HISS+SOC run on InGaNAs (110) (#26), 6.6-Å-thick slab finished: calculated energy gap = 1.92 eV
DFT-PBEsol run on B1 columbium carbide finished: calculated energy gap = 0.00 eV [experimental value: band gap 0 eV (a metal, no gap)]
HSE12s run on YCr2O6 (11-20) (#162), 9.8-Å-thick slab finished: calculated energy gap = 2.64 eV
HSEsol run on dialuminum triselenide (Al2Se3), (110) film, thickness: approx. 7 Å finished: calculated energy gap = 3.10 eV
TM run on Li2BaAs2 (100) (#139), 11.2-Å-thick slab finished: calculated energy gap = 0.34 eV
DFT-HSE06 run on Gd2YZn6Al6 (#69) finished: calculated energy gap = 0.00 eV
DFT-PBEsol run on Ti2VSi2Ge (010) (#65), 10.7-Å-thick slab finished: calculated energy gap = 0.00 eV
M06-SX run on Al3InNPAs2 (Pmm2) finished: calculated energy gap = 1.08 eV
DFT (LDA) run on Sc2BiSbTe6 (#8) finished: calculated energy gap = 0.50 eV
DFT (LDA) run on ordered GeS0.5Te0.5 (110) (#11), 16.4-Å-thick slab finished: calculated energy gap = 0.54 eV
optPBE-vdW run on CeCuOTe (#129) finished: calculated energy gap = 0.00 eV
DFT-HSE06 run on CoAsS (Pca21), (010) surface, 5.5 Å film finished: calculated energy gap = 1.28 eV [experimental value: bulk CoAsS (cobaltite, Pca21): band gap 0.6 eV (298 K)]
r²SCAN+rVV10 run on La3FeAu (010) (#12), 5.7-Å-thick slab finished: calculated energy gap = 0.00 eV
MS-PBEl run on ordered Sn0.2Ge0.8Se0.4Te0.6 (#160) (remark: doubtful: the gap is so narrow that the bands may be crossed or inverted) finished: calculated energy gap = 0.13 eV
DFT-PBEsol run on Fe2TlSe2 (100) (#139), 5.4-Å-thick slab finished: calculated energy gap = 0.00 eV
DFT-HSE06 run on BaNCOI (001) (#62), 11.8-Å-thick slab finished: calculated energy gap = 5.00 eV
DFT-PBEsol run on CoNi2 (#141) finished: calculated energy gap = 0.00 eV
DFT-HSE06 run on BaMgCu2 (P63/mmc), (11-20) surface, 9.0 Å film finished: calculated energy gap = 0.00 eV
DFT (LDA) run on magnesium diiodide (MgI2) (#166), sheet, thickness of 2 layers finished: calculated energy gap = 3.45 eV
HISS run on digallium trisulfide (Ga2S3) (#36) finished: calculated energy gap = 3.20 eV [experimental value: Ga2S3 (Cc): band gap 2.8 eV]
TASK run on tungsten(IV) telluride (WTe2) (#187) finished: calculated energy gap = 1.17 eV [experimental value: WTe2 (1T'): band gap 0.06 eV (monolayer, film, epitaxial, approximate, spin-orbit gap, STS and ARPES)]
r²SCAN+SOC run on IrPd3 (I4/mmm), (100) surface, 5.8 Å film finished: calculated energy gap = 0.00 eV
HSEsol run on Y2RuNi (Fm-3m), (110) surface, 9.5 Å film finished: calculated energy gap = 0.00 eV
HSE12 run on AgZn4 (001) (#139), 9.6-Å-thick slab finished: calculated energy gap = 0.00 eV